PBE+U predicts that NiO₈P₂Sr₂ in C2/m, monoclinic has an average volume per atom of 15 Å3/atom. Experiment gives NiO8P2Sr2 (P21/c) a volume of 13.19 Å³/atom (298 K, diffraction).

rev-vdW-DF2 gives ClFe₂P in P4mm, tetragonal (uniaxial strain ε = +1% along [110]) an average volume per atom of 17 Å3/atom.

MACE-MPA-0 (machine-learned potential) predicts that Al₄Tb in Imma, orthorhombic (-1% biaxial strain parallel to (001)) has an average volume per atom of 19 Å3/atom.

DFT-PBEsol predicts that CuNaO₄ in Amm2, orthorhombic has an average volume per atom of 11 Å3/atom.

DFT (LDA) predicts that fluorite O₂Zr (pressurized to 6 GPa) has an average volume per atom of 10 Å3/atom. Measurements on O2Zr (Fm-3m) at ambient pressure find a volume of 11.34 Å³/atom (diffraction).

revPBE predicts that rock-salt CTa has an average volume per atom of 11 Å3/atom. Measurements on CTa (Fm-3m) find a volume of 11.04 Å³/atom (diffraction).

DFT-PBE gives Ge₃N₈Si₃ in Pm, monoclinic an average volume per atom of 12 Å3/atom.

RPBE gives GeRu₄Si₃ in R3, rhombohedral an average volume per atom of 14 Å3/atom.